## W-Ni compound W4Ni3 [P6/mmm]
MACE-MPA-0 (machine-learned potential) results
remark: without LO-TO splitting
highest zone-center phonon frequency: 290 cm-1

## silver copper sulfide AgCuS [Cmcm]
PBEsol+D3 results
remark: doubtful: it relaxed to a cell whose proportions differ from the given one's by over 8%; without LO-TO splitting
highest zone-center phonon frequency: 333 cm-1

## In4GaN5 [I4/m]
GFN1-xTB (tight binding) results
remark: without LO-TO splitting
highest zone-center phonon frequency: 354 cm-1

## Cd2Hg4S3Se3 [Cm]
PET-MAD-S 1.6 (machine-learned potential) results
remark: without LO-TO splitting
highest zone-center phonon frequency: 274 cm-1

## bismuth chromium bromide BiCrBr6 [C2]
rVV10 results
remark: without LO-TO splitting
highest zone-center phonon frequency: 247 cm-1

## hafnium titanium tin sulfide Hf2Ti2SnS10 [C2/m]
PET-MAD-S 1.6+D3(BJ) (machine-learned potential) results
remark: without LO-TO splitting
highest zone-center phonon frequency: 365 cm-1

## hafnium cobalt sulfide Hf6CoS2 [P-62m]
PET-OMat-S (machine-learned potential) results
remark: without LO-TO splitting
highest zone-center phonon frequency: 226 cm-1

## Ta6Te [C2/c]
SevenNet-l3i5 (machine-learned potential) results
remark: without LO-TO splitting
highest zone-center phonon frequency: 267 cm-1

## scandium titanium phosphide Sc2TiP3 [P-3m1]
MACE-MPA-0 (machine-learned potential) results
remark: without LO-TO splitting
highest zone-center phonon frequency: 355 cm-1

## Co7Ag [Fmm2]
MACE-MPA-0 (machine-learned potential) results
remark: without LO-TO splitting
highest zone-center phonon frequency: 272 cm-1

## gold tin antimonide Au5SnSb [P4/mmm]
SevenNet-0 (machine-learned potential) results
remark: without LO-TO splitting
highest zone-center phonon frequency: 106 cm-1

## rubidium chromium selenide RbCrSe2 [R-3m]
GGA-PBEsol results
remark: without LO-TO splitting
highest zone-center phonon frequency: 254 cm-1

## C5H6O2 [P2_1/c]
r²SCAN+D3(BJ) results
remark: without LO-TO splitting
highest zone-center phonon frequency: 3202 cm-1

## Si [C2/m], +2.4% biaxial strain in the (010) plane
GGA-PBEsol results
remark: without LO-TO splitting
highest zone-center phonon frequency: 508 cm-1
measured: unstrained Si (Fd-3m): highest zone-centre phonon 521 cm⁻¹ (at room temperature, by Raman spectroscopy)

## SnGeSe [P4/nmm]
PET-MAD-S 1.6 (machine-learned potential) results
remark: without LO-TO splitting
highest zone-center phonon frequency: 141 cm-1

## rhombohedral As, uniaxial strain ∥ [1-100]: +1%
PET-OMAD-S+D3(BJ) (machine-learned potential) results
remark: doubtful: it relaxed to a cell whose proportions differ from the given one's by over 8%; without LO-TO splitting
highest zone-center phonon frequency: 227 cm-1
measured: unstrained As (A7, R-3m): highest zone-centre phonon 257 cm⁻¹ (A1g mode, approximate, Raman spectroscopy)

## MgSbTe2Cl [C2/m]
PET-OMAD-S (machine-learned potential) results
remark: without LO-TO splitting
highest zone-center phonon frequency: 254 cm-1

## Ba3Tl2O6 [I4/mmm]
SevenNet-0 (machine-learned potential) results
remark: without LO-TO splitting
highest zone-center phonon frequency: 454 cm-1

## scandium iron cobalt carbide ScFe2CoC [P4/mmm]
GGA-PBEsol results
remark: without LO-TO splitting
highest zone-center phonon frequency: 665 cm-1

## VSi4C5 [R3m]
MACE-MPA-0 (machine-learned potential) results
remark: without LO-TO splitting
highest zone-center phonon frequency: 830 cm-1

## YCuO3 [R-3c]
GGA-PBEsol results
remark: without LO-TO splitting
highest zone-center phonon frequency: 623 cm-1

## Ba4PtSI2 [P2/m]
MACE-MPA-0 (machine-learned potential) results
remark: without LO-TO splitting
highest zone-center phonon frequency: 147 cm-1

## barium nitride Ba2N [R-3m]
vdW-DF3-opt2 results
remark: without LO-TO splitting
highest zone-center phonon frequency: 323 cm-1

## L21 UNi2In
r2SCAN meta-GGA results
remark: without LO-TO splitting
highest zone-center phonon frequency: 160 cm-1

## Cu-Ni-Sn compound Cu2NiSn [P4/mmm], uniaxial strain ∥ [110]: -4.5%
CHGNet 0.3.0 (machine-learned potential) results
remark: without LO-TO splitting
highest zone-center phonon frequency: 226 cm-1

## Cs4CdBi2Cl12 [R-3m]
PET-OMAD-S (machine-learned potential) results
remark: without LO-TO splitting
highest zone-center phonon frequency: 285 cm-1
measured: highest zone-centre phonon 291 cm⁻¹ (powder, Raman)

## cadmium germanide CdGe2 [R-3m]
PET-OMat-S (machine-learned potential) results
remark: without LO-TO splitting
highest zone-center phonon frequency: 197 cm-1

## Zr-In-Bi compound Zr6InBi [Pm-3]
GGA-PBEsol results
remark: without LO-TO splitting
highest zone-center phonon frequency: 235 cm-1

## SnHg4Se2Te3 [R3m]
PET-MAD-S 1.6 (machine-learned potential) results
remark: without LO-TO splitting
highest zone-center phonon frequency: 148 cm-1

## potassium uranium fluoride KUF6 [R-3]
r2SCAN meta-GGA results
remark: doubtful; without LO-TO splitting
highest zone-center phonon frequency: 595 cm-1

## Cd2HgS2Se [Imm2]
Stillinger-Weber (force field) results
remark: without LO-TO splitting
highest zone-center phonon frequency: 368 cm-1

## Mg2PAs3 [Cmc21]
PET-MAD-S 1.6 (machine-learned potential) results
remark: without LO-TO splitting
highest zone-center phonon frequency: 402 cm-1